DFT results

## antiperovskite Ca3SbN, (100) face
r2SCAN+rVV10 results
remark: may be polar
surface energy per unit area: 1.2 J m⁻²

## β-Ga2Se3 in Cc, (010) face
r2SCAN results
surface energy per unit area: 0.4 J m⁻²

## WC-type ZrSe in P-6m2, (11-20) surface
r2SCAN results
surface energy per unit area: 1.5 J m⁻²

## NiCrTiS4 in Imma
r2SCAN results
elastic shear modulus: 44 GPa
elastic modulus (E): 114 GPa

## HfAsTe in Immm
G0W0 from HSE06 with spin-orbit coupling results
E_inv (G0W0, negative for inverted bands): -1.88 eV
G0W0 class margin: 1.88 eV

## Zr2Ga in I4/mcm, (101) face
r2SCAN results
vacuum work function: 3.6 eV

## Pd3CuH2 in Cmmm
the RPA on the volume (on r2SCAN's orbitals) results
RPA atomic volume: 10.33 Å³/atom

## Sc5Bi3 in Pnma
r2SCAN results
mass density: 7.16 g/cm3
energy above the convex hull of competing phases: -3 meV per atom
cohesive energy per atom: 4.08 eV per atom
density of states at the Fermi level: 0.73 per eV per atom

## SrInAl in Pnma
r2SCAN results
net magnetic moment μ: 0.0 μB per atom

## FePd5As in P4/mmm
r2SCAN results
maximum magnetic moment on an individual atom: 3.66 Bohr magnetons
saturation magnetisation μ_0M_s: 0.00 T
magnitude of the spin polarization at the Fermi level: 0.00 %
E(lowest non-FM order) − E(FM): -42.3 meV per magnetic atom

## M'-ErTaO4
HSE06 results
remark: 4f levels left out
computed direct band gap: 6.14 eV

## CsCuO2 in Cmcm
r2SCAN+U results
mass density: 4.33 g/cm3
energy above the convex hull of competing phases: -30 meV per atom

## BaTeO3 in P21/m
r2SCAN+rVV10 results
mass density: 5.67 g/cm3
energy above the convex hull of competing phases: -23 meV per atom
cohesive energy per atom: 4.81 eV per atom

## CaGeN in C2/m
r2SCAN results
enthalpy of formation: -0.5 eV per atom

## Hf2NiAl3 in R-3m, (11-23) face
r2SCAN results
surface energy per unit area: 2.0 J m⁻²

## ZrSb12O20 in I23, (310) face
r2SCAN results
remark: perhaps lowered by a distortion
surface energy per unit area: 0.2 J m⁻²

## Ca2ZrO4 in Pbam
r2SCAN results
compression modulus: 134 GPa

## spinel CuInSnS4 in Imma
HSE06 results
computed bandgap: 1.3 eV
measured: CuInSnS4 (alloy, Fd-3m): band gap 1.58 eV (80 K, photoluminescence)

## In7Te in Fm-3m, (211) surface
r2SCAN+rVV10 results
surface energy per unit area: 0.4 J m⁻²

## B2 FeRh in Pm-3m
r2SCAN, quasi-harmonic to first order results
direction-averaged linear expansion coefficient αL(300 K) computed with the r2SCAN functional: 8.9 10⁻⁶/K
mean linear CTE (300–1000 K, r2SCAN): 9.5 10⁻⁶/K
mode-averaged Grüneisen parameter at 300 K calculated with the r²SCAN functional: 1.93
constant-volume thermal pressure coefficient at 300 K from the r2SCAN functional: 5.68 MPa/K
measured: linear thermal expansion coefficient 9.5 10⁻⁶/K (295 K, measured value quoted from Ibarra and Algarabel)

## BaMg2F6 in P4/mmm
r2SCAN results
compression modulus: 80 GPa

## Ti5Fe3 in Im-3m
r2SCAN results
mean atomic volume: 15 Å³/atom

## ZnTa2N4 in Fd-3m
G0W0 from r2SCAN, before the exciton results
computed fundamental gap from G0W0 without electron–hole interaction: 1.11 eV

## Mn3Pd7 in C2/m, (30-1) surface
r2SCAN results
vacuum work function: 4.6 eV

## SrCaP2 in P-62m
derived from the RPA on formation and cohesion (on r2SCAN's orbitals) results
RPA heat of formation per unit mass: 2.472 kJ/g

## ZrVCl6 in P-31m, wavelength: 589
HSE06 with independent particles results
absorption coefficient α at λ = 589 nm from the HSE06 band structure: 0 per μm
ε∞ (HSE06-IPA): 3.59

## LaCrTeO6 in P-31c
HSE06 results
mean atomic volume: 13 Å³/atom

## Ba2MgMoO6 in Fm-3m
r2SCAN results
elastic shear modulus: 82 GPa
elastic modulus (E): 205 GPa

## Ti3Al5 in Pmmm
r2SCAN results
compression modulus: 118 GPa

## breithauptite (NiSb) in P63/mmc
r2SCAN results
enthalpy of formation: -0.3 eV per atom
measured: formation enthalpy -66 kJ/mol (hexagonal, 298 K)

## defect chalcopyrite HgGa2Te4
HSE06 results
computed bandgap: 1.5 eV

## Ca3Ga2O6 in P21/c, (10-2) face
r2SCAN results
remark: perhaps lowered by a distortion
surface energy per unit area: 0.9 J m⁻²